Computed values

compound & space group & system & functional & result & experiment \\
\hline
SmNi3Sn2 & P-62m & - & GGA-PBE & crystallographic density D$_x$ 8.65 g cm⁻³; decomposition energy (negative if stable) 4 meV per atom; total DOS at the Fermi energy 0.65 per eV per atom & - \\
RbLiS & P4/nmm & - & r2SCAN+rVV10 & net magnetization 0.00 Bohr magnetons per atom & - \\
Zr$_2$NiBe$_3$ & P6/mmm & - & r²SCAN & ΔH$_f$ -0.24 eV per atom & - \\
SrCrHO$_2$ & P3$_1$21 & - & GGA-PBE & crystallographic density D$_x$ 5.01 g cm⁻³; decomposition energy (negative if stable) 29 meV per atom; cohesive energy per atom 4.65 eV per atom & - \\
LaIr$_3$Si$_2$ & Imma & no spin & r²SCAN & crystallographic density D$_x$ 12.84 g cm⁻³; cohesive energy per atom 6.81 eV per atom; total DOS at the Fermi energy 0.21 per eV per atom & - \\
ScMgIn & P3m1 & - & r²SCAN & shear modulus 27 GPa; Young's modulus E 71 GPa & - \\
WReO$_4$ & P2$_1$ & - & r²SCAN & crystallographic density D$_x$ 10.97 g cm⁻³; decomposition energy (negative if stable) 98 meV per atom; cohesive energy per atom 6.33 eV per atom; total DOS at the Fermi energy 0.18 per eV per atom & - \\
SbCl$_5$ (antimony pentachloride) & P6$_3$/mmc & - & r2SCAN, on the structure from r2SCAN+D4 & high-frequency dielectric constant calculated with r2SCAN 2.86 & - \\
Pb$_2$GeTe$_3$ & P3m1 & - & HSE & calculated band gap 0.98 eV & - \\
Cs2NaAcI6 & Pmc21 & - & r2SCAN+rVV10 & crystallographic density D$_x$ 4.65 g cm⁻³; cohesive energy per atom 3.24 eV per atom & - \\
CsLuCdTe3 & Cmcm & - & HSEsol & volume per atom 36.0 Å3/atom & volume = 36.40 Å³/atom (293 K, diffraction) \\
Na$_2$C$_2$O$_4$ (sodium oxalate) & Immm & - & PBE0 & calculated band gap 5.31 eV & - \\